| Crystal | Space group | System | Method | Atomic volume [Å^3/atom] | experiment |
|---|---|---|---|---|---|
| trigonal sodium lithium magnesium sulfide (NaLiMgS2) | #156 | - | r2SCAN+rVV10 | 19.2 | - |
| trigonal ordered Sn2.9Si3.1Bi | #143 | NSP calculation | r²SCAN | 29.2 | - |
| monoclinic Cr2 Se5 Si1 | #11 | - | r2SCAN+rVV10 | 22.4 | - |
| tetragonal zirconium germanide (Zr2Ge) | #140 | - | r²SCAN | 20.0 | - |
| tetragonal magnesium beryllium telluride (MgBeTe2) | #122 | - | HSE | 27.5 | - |
| PAt3O4 | P21/m | - | r2SCAN+rVV10 | 25.2 | - |
| monoclinic Ir1 Li2 Se5 Te1 | #4 | - | r²SCAN | 23.2 | - |
| BaCrHfO6 | P-1 | - | r²SCAN | 14.2 | - |
| monoclinic zirconium carbide (Zr9C) | #7 | - | r²SCAN | 21.4 | - |
| hexagonal potassium oxide | #189 | - | r²SCAN | 19.5 | K2O (Fm-3m): volume 22.22 Å³/atom (diffraction) |
| tetragonal indium iridium oxide (InIrO) | #129 | - | r²SCAN | 15.5 | - |
| LiCo4CuSi2 | P4/mmm | - | r²SCAN | 10.2 | - |